At the GGA-PBEsol level, chalcopyrite silver gallium sulfide (remark: without LO-TO splitting) shows a highest phonon wavenumber at q = 0 (without LO–TO splitting) of 350 cm-1. Measurements on AgGaS2 (I-42d) find a highest zone-centre phonon of 368 cm⁻¹ (a transverse E mode).
According to GGA-PBEsol, RhPtCuAl3 (space group P4mm) (remark: without LO-TO splitting) has a highest phonon wavenumber at q = 0 (without LO–TO splitting) of 352 cm-1.
At the DFT-LDA level, LiAlSi (space group F-43m) (-1% biaxial strain in the (110) plane) (remark: without LO-TO splitting) shows a highest phonon wavenumber at q = 0 (without LO–TO splitting) of 398 cm-1.
At the GGA-PBEsol level, AlB2N3 (space group I-4m2) (biaxially strained by +0.5% in the (100) plane) (remark: without LO-TO splitting) shows a highest phonon wavenumber at q = 0 (without LO–TO splitting) of 1097 cm-1.
According to PET-OMAD-S (machine-learned potential), tetragonal barium peroxide (space group I4/mmm) (remark: without LO-TO splitting) has a highest phonon wavenumber at q = 0 (without LO–TO splitting) of 885 cm-1. In experiments on BaO2 (I4/mmm), the highest zone-centre phonon is 843 cm⁻¹ (powder, Raman).
According to MEAM (force field), L12 PtCu3 ((111) biaxial strain, ε_∥ = +1.5%, ε_⊥ = 0) (remark: without LO-TO splitting) has a highest phonon wavenumber at q = 0 (without LO–TO splitting) of 186 cm-1.
At the GGA-PBEsol level, AlBAs2 (space group P-4m2) (at 2 GPa) (remark: without LO-TO splitting) shows a highest phonon wavenumber at q = 0 (without LO–TO splitting) of 617 cm-1.
At the DFT-LDA level, α-Ta2C (space group P-3m1) (at 6 GPa) (remark: without LO-TO splitting) shows a highest phonon wavenumber at q = 0 (without LO–TO splitting) of 693 cm-1.
At the GGA-PBEsol level, zirconium trialuminide (ZrAl3) (space group Pm-3m) (in the unit cell of ZrIr3) (remark: without LO-TO splitting) shows a highest phonon wavenumber at q = 0 (without LO–TO splitting) of 389 cm-1.
At the GGA-PBEsol level, YGaN2 (space group P-4m2) (remark: without LO-TO splitting) shows a highest phonon wavenumber at q = 0 (without LO–TO splitting) of 602 cm-1.
According to SevenNet-l3i5 (machine-learned potential), NiAs-type SnCu (at a pressure of 6 GPa) (remark: without LO-TO splitting) has a highest phonon wavenumber at q = 0 (without LO–TO splitting) of 229 cm-1.
According to GFN1-xTB (tight binding), α-titanium (remark: without LO-TO splitting) has a highest phonon wavenumber at q = 0 (without LO–TO splitting) of 303 cm-1.
At the GGA-PBEsol level, scheelite-type strontium molybdate (space group I41/a) (remark: without LO-TO splitting) shows a highest phonon wavenumber at q = 0 (without LO–TO splitting) of 881 cm-1. Experiment gives it a highest zone-centre phonon of 886 cm⁻¹ (powder, FT-Raman).
According to GGA-PBEsol, antifluorite sodium telluride (at a pressure of 3 GPa) (remark: without LO-TO splitting) has a highest phonon wavenumber at q = 0 (without LO–TO splitting) of 185 cm-1.
At the DFT-LDA level, B1 barium telluride (remark: without LO-TO splitting) shows a highest phonon wavenumber at q = 0 (without LO–TO splitting) of 100 cm-1.
According to GGA-PBEsol, NaCl-type calcium selenide (biaxially strained by -3% in the (001) plane) (remark: without LO-TO splitting) has a highest phonon wavenumber at q = 0 (without LO–TO splitting) of 222 cm-1. In experiments on unstrained CaSe (Fm-3m), the highest zone-centre phonon is 168 cm⁻¹ (single crystal, infrared reflection).
According to GGA-PBEsol, fluorite-type AuIn2 ((111) biaxial strain, ε_∥ = +3%, ε_⊥ = 0) (remark: without LO-TO splitting) has a highest phonon wavenumber at q = 0 (without LO–TO splitting) of 110 cm-1.
According to GGA-PBEsol, TiNbC2 (space group P4/mmm) (remark: without LO-TO splitting) has a highest phonon wavenumber at q = 0 (without LO–TO splitting) of 622 cm-1.
At the GGA-PBEsol level, cubic silver oxide (space group Pn-3m) (at a pressure of 3 GPa) (remark: without LO-TO splitting) shows a highest phonon wavenumber at q = 0 (without LO–TO splitting) of 597 cm-1. Experiment gives Ag2O (Pn-3m) at ambient pressure a highest zone-centre phonon of 540 cm⁻¹ (powder, 300 K, far-infrared absorption).
According to r2SCAN meta-GGA, WC-type molybdenum phosphide ([11-20] axis strained uniaxially by -1.5%) (remark: without LO-TO splitting) has a highest phonon wavenumber at q = 0 (without LO–TO splitting) of 413 cm-1. Experimentally, unstrained MoP (P-6m2) has a highest zone-centre phonon of 409 cm⁻¹ (single crystal, Raman at room temperature).
At the GGA-PBEsol level, SnPb2S2Se (space group I4/mmm) (remark: without LO-TO splitting) shows a highest phonon wavenumber at q = 0 (without LO–TO splitting) of 167 cm-1.
At the PET-MAD-S 1.6 (machine-learned potential) level, LaAg3B2 (space group P6/mmm) (remark: without LO-TO splitting) shows a highest phonon wavenumber at q = 0 (without LO–TO splitting) of 444 cm-1.
At the PET-OMat-S (machine-learned potential) level, TaVN2 (space group Pmm2) (remark: without LO-TO splitting) shows a highest phonon wavenumber at q = 0 (without LO–TO splitting) of 622 cm-1.
According to GGA-PBEsol, CsLaS2 (space group R-3m) (remark: without LO-TO splitting) has a highest phonon wavenumber at q = 0 (without LO–TO splitting) of 239 cm-1.
At the DFT-LDA level, L12 ZrIr3 (remark: without LO-TO splitting) shows a highest phonon wavenumber at q = 0 (without LO–TO splitting) of 216 cm-1.
According to GGA-PBEsol, cadmium metaarsenate (CdAs2O6) (space group P-31m) ([0001] axis strained uniaxially by +2.25%) (remark: without LO-TO splitting) has a highest phonon wavenumber at q = 0 (without LO–TO splitting) of 714 cm-1.
At the GGA-PBEsol level, WZrTi2N2 (space group Amm2) (remark: without LO-TO splitting) shows a highest phonon wavenumber at q = 0 (without LO–TO splitting) of 675 cm-1.
At the PBE+D2 level, L12 scandium trialuminide (space group Pm-3m) (at a pressure of 5 GPa) (remark: without LO-TO splitting) shows a highest phonon wavenumber at q = 0 (without LO–TO splitting) of 349 cm-1.
According to PET-OMAD-S (machine-learned potential), beta-Sn (space group I41/amd) (-2.4% biaxial strain in the (001) plane) (remark: without LO-TO splitting) has a highest phonon wavenumber at q = 0 (without LO–TO splitting) of 148 cm-1. In experiments on unstrained Sn (beta-Sn, body-centred tetragonal, I41/amd), the highest zone-centre phonon is 125.1 cm⁻¹ (300 K, Raman scattering).
At the SevenNet-0 (machine-learned potential) level, InBN2 (space group P-4m2) (remark: without LO-TO splitting) shows a highest phonon wavenumber at q = 0 (without LO–TO splitting) of 802 cm-1.
At the GFN1-xTB (tight binding) level, 2H-silicon carbide (at a pressure of 1.5 GPa) (remark: without LO-TO splitting) shows a highest phonon wavenumber at q = 0 (without LO–TO splitting) of 720 cm-1. In the lab, SiC (3-layer polytype, F-43m) at ambient pressure shows a highest zone-centre phonon of 795 cm⁻¹ (Raman).
According to Stillinger-Weber (force field), zinc blende ZnTe (remark: without LO-TO splitting) has a highest phonon wavenumber at q = 0 (without LO–TO splitting) of 280 cm-1. As measured, it has a highest zone-centre phonon of 177 cm⁻¹ (zinc blende, single crystal, 300 K, off-resonance Raman).